First-principles data

formula	symmetry	method	remark	top optical phonon [cm-1]	experiment
Ag3Cu2Mg3	P-62m, No. 189	SevenNet-0 (machine-learned potential)	without LO-TO splitting	255	-
Y2GaBP4	Pm, No. 6	DFT-r2SCAN	without LO-TO splitting	687	-
Zr4BN3	Pm-3m	DFT-PBEsol	without LO-TO splitting	581	-
CaSO4	I41/amd	DFT-PBEsol	without LO-TO splitting	1103	CaSO4 (Cmcm): highest zone-centre phonon = 1160 cm⁻¹ (Raman)